At the SevenNet-l3i5+D3(BJ) (machine-learned potential) level, wurtzite ZnO (-0.8% biaxial strain in the (0001) plane) shows a volume of 12 Å³/atom. As measured, unstrained ZnO (P63mc) has a volume of 11.90 Å³/atom (298 K, diffraction).
At the GGA-PBE level, NiCoFe14 (#65) (-1.5% biaxial strain in the (001) plane) shows a volume of 11 Å³/atom.
According to GGA-PBEsol, Mo2TiHfSi8 (#6) (-0.8% biaxial strain in the (100) plane) has a density of states within about 0.4 eV of the Fermi level of 0.411 states/eV per atom, an energy relative to the unstrained cell of 1.375 meV/atom and a mean in-plane stress, positive in tension of -1.968 GPa.
At the TASK level, SnZnO3 (#161) (-3.6% biaxial strain in the (0001) plane) shows a hole mass (harmonic mean over directions) of 1.684 m_e.